## GaOF (space group #92), nonmagnetic calculation
r2SCAN+rVV10 results
enthalpy of formation: -2.47 eV/atom

## Pt2CuAl (space group P4/mmm)
DFT-r2SCAN results
modulus of rigidity: 92 GPa
Young modulus: 241 GPa

## CdLi₄Ge₂TeSe₆ (space group #9)
DFT-r2SCAN results
cell volume per atom: 25.3 A^3/atom

## AlLaBr₆ (space group #52)
DFT-r2SCAN results
net magnetization: 0.00 μ_B/atom

## TaSbO5 (space group P21/c), (21-1) surface
DFT-r2SCAN results
E_surf: 1.37 J/m^2

## Sc7Ta2N7 (space group R3m)
DFT-r2SCAN results
enthalpy of formation: -1.83 eV/atom

## Ba₂ZnBO₃F₃ (space group #160)
DFT-r2SCAN results
calculated density: 5.59 g/cm3
E_coh per atom: 5.41 eV/atom

## perovskite lanthanum vanadite (space group #62)
r2SCAN+U results
calculated density: 6.50 g/cm3
E_compound − E_competing phases: -64 meV per atom

## Cu21W11Se4S40 (space group P1)
DFT-r2SCAN results
calculated density: 4.77 g/cm3
E_compound − E_competing phases: 27 meV per atom
E_coh per atom: 4.44 eV/atom

## VCa₂N₃ (space group #15), (010) face
RPBE results
N adsorption energy (RPBE): 1.21 eV

## FeB (space group P-6m2)
DFT-r2SCAN results
remark: the magnetic order is undecided
net magnetization: 0.00 μ_B/atom
experimental value: FeB (beta-FeB type, Pnma): saturation moment per atom = 0.55 μB (4 K, magnetometry)

## Pd₂LaBaB₂N₂ (space group #129)
DFT-r2SCAN results
calculated band gap E_g: 0.00 eV